CdCs₂Ge₃S₈ (P2₁2₁2₁); r2SCAN-L; cell parameter a 7.472 Å; cell parameter along the b axis 12.849 Å; unit cell dimension c 17.188 Å [expt.: a = 7.419, b = 12.51, c = 17.084 Å (293 K, diffraction, on the paper's own axes)]
Sn₃NaK₃Se₈ (P4/nbm); BEEF-vdW; cell parameter a 8.421 Å; unit cell dimension c 13.991 Å
Ba3Er2P4S16 (Pbcn); r2SCAN+D4; cell parameter a 19.112 Å; cell parameter along the b axis 10.247 Å; unit cell dimension c 12.583 Å [expt.: a = 19.078, b = 10.241, c = 12.568 Å (293 K, diffraction, on the paper's own axes)]
cubanite (Fe₂CuS₃); PBE+U; cell parameter a 6.338 Å; cell parameter along the b axis 11.471 Å; unit cell dimension c 6.646 Å [expt.: a = 6.226, b = 11.102, c = 6.455 Å (diffraction, on the paper's own axes)]
InCsTe₂ (C2/c); HSE; cell parameter a 12.624 Å; cell parameter along the b axis 12.391 Å; unit cell dimension c 18.487 Å; beta 98.25 deg
Ba6Al4(B6O13)(B6O14)(BO3)2 (P-1); vdW-DF3-opt2; cell parameter a 7.028 Å; cell parameter along the b axis 13.864 Å; unit cell dimension c 14.732 Å; unit-cell parameter α 86.31 deg; beta 89.10 deg; interaxial angle gamma 83.31 deg
chalcopyrite-type zinc silicon phosphide; optB88-vdW; cell parameter a 5.416 Å; unit cell dimension c 10.538 Å [expt.: a = 5.4, c = 10.441 Å (chalcopyrite, 298 K)]
Hg₃Cs₂S₄ (Ibam); r²SCAN; cell parameter a 6.333 Å; cell parameter along the b axis 11.778 Å; unit cell dimension c 14.536 Å [expt.: a = 6.278, b = 11.601, c = 14.431 Å (293 K, diffraction, on the paper's own axes)]
half-Heusler BiPdLa; r2SCANh; cell parameter a 6.913 Å [expt.: a = 6.82 Å]
Bi₄Pb₇Se₁₃ (C2/m); BLYP (remark: it relaxed far from the starting structure); cell parameter a 14.771 Å; cell parameter along the b axis 4.389 Å; unit cell dimension c 25.050 Å; beta 97.14 deg [expt.: a = 13.991, b = 4.262, c = 23.432 Å (300 K, on the paper's own axes)]
PtCe (Cmcm); vdW-DF3-opt2; cell parameter a 3.827 Å; cell parameter along the b axis 11.029 Å; unit cell dimension c 4.383 Å [expt.: a = 3.884, b = 10.845, c = 4.516 Å (diffraction, on the paper's own axes)]
cubic boron arsenide; SCAN; cell parameter a 4.775 Å [expt.: a = 4.777 Å (cubic, 298 K)]
Ag₃VO₄ (silver orthovanadate) (C2/c); LDA; cell parameter a 9.640 Å; cell parameter along the b axis 4.914 Å; unit cell dimension c 9.906 Å; beta 115.09 deg [expt.: a = 10.176, b = 4.978, c = 10.214 Å (single crystal, 100 K, single-crystal X-ray diffraction, on the paper's own axes)]
DyAs (Fm-3m); r2SCAN0; cell parameter a 5.799 Å [expt.: a = 5.794 Å (NaCl type)]
Ce₂O₃ (cerium sesquioxide) (P3̄m1); GGA-PBE; cell parameter a 3.835 Å; unit cell dimension c 6.075 Å [expt.: a = 3.892, c = 6.059 Å (trigonal A-type sesquioxide, 300 K, neutron powder diffraction)]
zinc-blende BeS (F-43m); OFR2; cell parameter a 4.864 Å [expt.: a = 4.862 Å (zinc blende)]
stannite CZTSe; vdW-DF-cx; cell parameter a 5.687 Å; unit cell dimension c 11.384 Å [expt.: a = 5.688, c = 11.401 Å (powder XRD)]
normal spinel magnesium aluminate; r²SCAN; cell parameter a 8.094 Å [expt.: a = 8.08 Å]
LBO (LiB3O5) (Pna21); r²SCAN; cell parameter a 8.381 Å; cell parameter along the b axis 7.341 Å; unit cell dimension c 5.184 Å [expt.: a = 8.446, b = 7.375, c = 5.175 Å (223 K, diffraction, on the paper's own axes)]
Ba3MgSb2O9 (P63/mmc); GGA-PBE; cell parameter a 5.913 Å; unit cell dimension c 14.639 Å [expt.: a = 5.844, c = 14.409 Å (diffraction)]
AlSc₂ (P6₃/mmc); revTPSS; cell parameter a 4.871 Å; unit cell dimension c 6.114 Å [expt.: a = 4.888, c = 6.166 Å (Ni2In type, powder, X-ray diffraction)]
Co2TiSi (Fm-3m); r²SCAN; cell parameter a 5.714 Å [expt.: a = 5.747 Å (polycrystal, 295 K, X-ray diffraction)]
alpha-Ta2C (P-3m1); vdW-DF2; cell parameter a 3.174 Å; unit cell dimension c 5.034 Å [expt.: a = 3.1, c = 4.93 Å (hexagonal)]
alpha-arsenic tritelluride (C2/m); r2SCAN+D4; cell parameter a 14.699 Å; cell parameter along the b axis 4.021 Å; unit cell dimension c 10.038 Å; beta 94.68 deg [expt.: a = 14.4 Å (300 K, on the paper's own axes)]
hauerite (manganese disulfide) (Pa3̄); PBE+U; cell parameter a 6.181 Å [expt.: a = 6.1 Å (cubic)]
K2AgVS4 (Fddd); rVV10; cell parameter a 5.842 Å; cell parameter along the b axis 12.836 Å; unit cell dimension c 21.898 Å [expt.: a = 5.807, b = 12.939, c = 22.296 Å (diffraction, on the paper's own axes)]
beta-MnS (F-43m); AM05; cell parameter a 5.374 Å [expt.: a = 5.61 Å (β (red), zinc blende)]
CuCdSe₂O₆ (P2₁/c); r2SCAN+rVV10; cell parameter a 7.480 Å; cell parameter along the b axis 10.288 Å; unit cell dimension c 7.225 Å; beta 93.55 deg
NiB (Cmcm); r²SCAN; cell parameter a 2.921 Å; cell parameter along the b axis 7.312 Å; unit cell dimension c 2.966 Å [expt.: a = 2.93 Å (oC8, on the paper's own axes)]
AgBiP2S6 (P-1); revPBE+D3; cell parameter a 6.325 Å; cell parameter along the b axis 6.965 Å; unit cell dimension c 9.277 Å; unit-cell parameter α 90.83 deg; beta 92.53 deg; interaxial angle gamma 93.83 deg [expt.: a = 6.383, b = 7.144, c = 9.537 Å (single crystal, 298 K, single-crystal X-ray diffraction, on the paper's own axes)]
β-magnesium molybdate; rVV10; cell parameter a 10.378 Å; cell parameter along the b axis 9.365 Å; unit cell dimension c 7.095 Å; beta 107.03 deg
EuKGeS₄ (P2₁); BLYP; cell parameter a 6.907 Å; cell parameter along the b axis 6.987 Å; unit cell dimension c 8.925 Å; beta 106.06 deg